First-principles data

Within r²SCAN+SOC, the (10-10) surface of Mg3La3Pd2In (space group P-62m) (6.5 Å film) (remark: doubtful: it includes the strain energy of another functional's geometry) is found to have a surface energy of 1.0 J/m2.
Within DFT (r2SCAN), a substitutional Pb impurity at the Ge site (Pb_Ge) in D019 Fe3Ge (doped with 16.7% lead) is found to have a density of states within about 0.4 eV of the Fermi level of 0.576 states/eV per atom, a spin polarisation near the Fermi level of -31.33 %, a net spin moment of the cell of 46.65 μB and a largest spin moment on one atom of 2.690 μB.
Within PBEsol+DMFT, a neutral Ru vacancy defect (Vac_Ru) in Ni6RuZn (space group P4/mmm, #123) (32-site supercell) is found to have a largest lasting moment of a d shell in the paramagnet of 0.443 μB and a largest instantaneous moment of a d shell of 1.582 μB.
Within hybrid DFT (HSE06), a neutral Zr-on-Cr antisite (Zr_Cr) in CrGeZr (space group P31m, #157) (27-atom host supercell, chemical potentials taken from the elemental phases) (remark: doubtful: it includes the strain energy of another functional's geometry) is found to have a formation energy of -0.3 eV.
Within DFT (LDA), the (11-20) surface of Cd2Zn3STe4 (space group R3m) (8.6 Å film) is found to have an electron affinity of 4.0 eV.
Within DFT (PBEsol), the CoFe3Mn (010) surface (space group Cm, #8) (3.9 Å thick film) is found to have a mean distance to the nearest neighbour of 2.352 Å, a distance between the film's outermost nuclei of 2.278 Å and a shortest distance between two atoms of 2.332 Å.
Within hybrid DFT (HSE06), Mg2SnGeO6 (space group C2/m) (remark: doubtful: two programs disagree under PBEsol) is found to have a calculated band gap of 4.3 eV.
Within hybrid DFT (HSE06), a neutral O vacancy defect (Vac_O) (site 2 of 3) in MgNi2O4 (space group C2/m, #12) (28-site supercell) is found to have a density of states within about 0.4 eV of the Fermi level of 0.019 states/eV per atom, a net spin moment of the cell of 8 μB and a largest spin moment on one atom of 1.681 μB.
In2Te5 (space group Cmc21, #36) was studied in PET-OMAD-S+D3(BJ) (machine-learned potential), where its volume equals 31 Å³/atom. When In2Te5 (C2/c) is measured, the volume is 35.19 Å³/atom (diffraction).
Within MN15, a neutral O interstitial in Na2Al2SSe3 (space group C2) (48-atom cell) is found to have a calculated widest gap near the Fermi level of 5.156 eV and a calculated gap between filled and empty levels of 5.156 eV.
davemaoite (CaO3Si) (space group Pm-3m, #221) was studied in DFT (r2SCAN), where its longitudinal speed of sound in a polycrystal equals 10.55 km/s, its transverse speed of sound in a polycrystal equals 6.350 km/s and its elastic Debye temperature equals 1001 K. In the lab, CaO3Si (wollastonite, P-1) shows a longitudinal speed of sound of 7.48 km/s, a transverse speed of sound of 4.26 km/s and a Debye temperature of 594 K (from elastic constants).
Within DFT (r2SCAN), the Pt2Rh5 (100) surface (space group I4/mmm, #139) (6.7 Å thick film) is found to have a work function of 4.7 eV.
Within DFT (r2SCAN), the (0001) surface of Ca3InN3 (space group P63/m) (12.5 Å film) is found to have an electron affinity of 3.0 eV.
BiSTe (space group C2/m, #12) was studied in DFT (PBEsol), where its volume equals 30 Å³/atom.
Within DFT (r2SCAN), the (11-20) surface of Ir3Zn (space group P-6m2) (8.2 Å film) (remark: doubtful: it includes the strain energy of another functional's geometry) is found to have a surface energy of 2.6 J/m2.
Within PET-OMat-S (machine-learned potential), MnPd4Zn3 (space group Pmmm, #47) is found to have a volume of 15 Å³/atom.